compound, symmetry, system, theory, remark, result, measured
WSTe, R3m, "sheet, 2 layers", PBE+D3(BJ), doubtful, CBM depth below vacuum 3.01 eV, -
FeCoPtNi, #99, "(110) surface, film 5.5 angstroms in thickness", PET-OMat-S (machine-learned potential), -, surface energy 2.22 J/m2, -
ZrTaN2, P-6m2, "V substituting for Zr, 1 in 9", PBEsol, -, unit cell dimension a 3.023 Å; c lattice constant 5.505 Å; mean dopant-site bond length (CN = 6) 2.204 Å; relative variation of the volume per atom -1.434 %, -
GaAl₂PAs₂, #44, -, RPBE+D3, doubtful: it includes the strain energy of another functional's geometry, formation enthalpy -0.48 eV atom⁻¹, -
Pb₆SSe₃Te₂, #6, "neutral point defect Se_Pb (site 6 of 6), 24-atom supercell", PBEsol, -, average nearest-neighbor outward relaxation at the defect site -0.086 Å; displacement d_max of the most displaced host atom 0.413 Å, -
Zr₂Fe, #140, -, PBE, -, theoretical electronic band gap 0.00 eV, "band gap 0 eV (a metal, no gap)"
Ti₂Pd₃, #63, "(001) surface, film 4.6 angstroms in thickness", PBE, -, WF 4.04 eV, -
Ta2NbWO8, P-1, -, PET-OMAD-S (machine-learned potential), -, V/N 11.5 A^3/atom, -
BAl2As2Sb, Imm2, "(100) surface, 3.9 Å film", PBE+D3(BJ), doubtful: it includes the strain energy of another functional's geometry, surface energy 0.82 J/m2, -
TaNbC₂, #187, -, LDA, -, density of states within about 0.4 eV of the Fermi energy 0.380 states/eV per atom, -
In₂CO, #187, -, PBEsol, -, V/N 15.2 A^3/atom, -
Al₃As₂PO₁₂, #5, -, PBEsol, -, formation enthalpy -2.20 eV atom⁻¹, -
In₂SeS, #160, -, PBE+D3(BJ), -, unit cell dimension a 3.957 Å; c lattice constant 24.51 Å; ρ 5.106 g/cm3; average nearest-neighbor distance 2.598 Å; mean layer spacing 8.170 Å, -
Mg₂SiO₄ (magnesium orthosilicate), #164, "point defect F_O (site 1 of 2), 1 of 24 replaced", PBE, doubtful: it includes the strain energy of another functional's geometry, energy of substitution 2.75 eV, -
CoAl (cobalt aluminide), #194, -, PBE, -, density of states within about 0.4 eV of the Fermi energy 0.857 states/eV per atom; near-EF spin polarization -29.73 %; largest atomic spin magnetic moment 0.627 μB, -
Ga₂AsN, #8, -, r2SCAN, -, average nearest-neighbor distance around N (CN = 4) 2.007 Å; average nearest-neighbor distance around As (CN = 4) 2.419 Å, -